Crystal & Symmetry & Case & Functional & V/N [Å^3/atom] & measured \\
\hline
Sb$_2$Se$_2$Te & R$\bar{3}$m, #166 & (0001)-plane biaxial strain: +2% & PBE+D3(BJ) & 28.3 & unstrained Sb2Se2Te (R3m): volume 28.79 Å³/atom (diffraction) \\